When Co2FeSi (Fm-3m) is measured, a = 5.66 Å (full-Heusler L2_1). Calculations on Heusler Co2FeSi with HSE yield a unit cell dimension a of 5.615 angstrom.
Measurements on TiCl2 (P-3m1) find a = 3.56, c = 5.88 Å (CdI2 type (C6)). With HSE06+D3, we obtain for CdI2-type TiCl2 [P-3m1] (remark: it relaxed far from the starting structure) a unit cell dimension a of 3.615 angstrom and a unit-cell parameter c of 5.704 angstrom.
Experiment gives Cu2CdSnSe4 (I-42m) a = 5.814, c = 11.47 Å (stannite, 300 K). With revPBE, we obtain for stannite Cu2CdSnSe4 [I-42m] a unit cell dimension a of 5.972 angstrom and a unit-cell parameter c of 11.716 angstrom.
As measured, TiCr2 (P63/mmc) has a = 4.932, c = 7.961 Å (γ2, hexagonal high-temperature form, X-ray diffraction). With optB88-vdW, we obtain for C14 TiCr2 a unit cell dimension a of 4.866 angstrom and a unit-cell parameter c of 7.793 angstrom.
With GGA-PBE, we obtain for EuCdGeS4 [Ama2] a unit cell dimension a of 10.292 angstrom, a cell length b of 10.221 angstrom and a unit-cell parameter c of 6.499 angstrom.
When Mn3Si (Fm-3m) is measured, a = 5.722 Å (cubic DO3 (ordered Fe3Al type), powder X-ray diffraction). With B3LYP, we obtain for D03 Mn3Si a unit cell dimension a of 6.176 angstrom.
In experiments on LaOCl (P4/nmm), a = 4.113, c = 6.871 Å (PbFCl type, X-ray diffraction). Calculations on tetragonal LaOCl [P4/nmm] with HSEsol yield a unit cell dimension a of 4.073 angstrom and a unit-cell parameter c of 6.840 angstrom.
When Na2IrO3 (C2/m) is measured, a = 5.427, b = 9.395, c = 5.614 Å (monoclinic honeycomb, single crystal, x-ray diffraction, on the paper's own axes). With AM05, we obtain for Na2IrO3 [C2/m] a unit cell dimension a of 5.479 angstrom, a cell length b of 9.464 angstrom, a unit-cell parameter c of 5.598 angstrom and an angle between the a and c axes of 109.49 deg.
In experiments on Ba3Cr2O8 (R-3m), a = 5.741, c = 21.389 Å (298 K, powder X-ray diffraction). Calculations on Ba3Cr2O8 [R-3m] with r²SCAN yield a unit cell dimension a of 5.745 angstrom and a unit-cell parameter c of 21.393 angstrom.
In the lab, Na2O (Fm-3m) shows a = 5.55 Å (295 K). With PBE0, we obtain for antifluorite Na2O a unit cell dimension a of 5.505 angstrom.
Experimentally, Ag5SbS4 (Cmc21) has a = 7.873, b = 12.467, c = 8.583 Å (diffraction, on the paper's own axes). With GGA-PBEsol, we obtain for stephanite (Ag5SbS4) a unit cell dimension a of 7.687 angstrom, a cell length b of 12.136 angstrom and a unit-cell parameter c of 8.573 angstrom.
As measured, Sr(NO3)2 (Pa-3) has a = 7.78 Å (293 K). With DFT-LDA, we obtain for Sr(NO3)2 [Pa-3] a unit cell dimension a of 7.557 angstrom.
Experimentally, CeRu2Si2 (I4/mmm) has a = 4.19, c = 9.78 Å. With AM05, we obtain for CeRu2Si2 [I4/mmm] a unit cell dimension a of 4.148 angstrom and a unit-cell parameter c of 9.588 angstrom.
Measurements on CaH2 (Pnma) find a = 5.945, b = 3.592, c = 6.805 Å (powder X-ray diffraction, on the paper's own axes). Calculations on cotunnite-type CaH2 [Pnma] with LAK yield a unit cell dimension a of 5.919 angstrom, a cell length b of 3.564 angstrom and a unit-cell parameter c of 6.801 angstrom.
Measurements on CrH (P63/mmc) find a = 2.719, c = 4.433 Å (powder, 8 K, neutron diffraction). With r2SCAN+rVV10, we obtain for hexagonal CrH a unit cell dimension a of 2.799 angstrom and a unit-cell parameter c of 4.514 angstrom.
In the lab, Rb2CuCl4 (Cmce) shows a = 15.54 Å (295 K, neutron powder diffraction, on the paper's own axes). Calculations on Rb2CuCl4 [Cmce] with vdW-DF2 yield a unit cell dimension a of 16.017 angstrom, a cell length b of 7.294 angstrom and a unit-cell parameter c of 7.292 angstrom.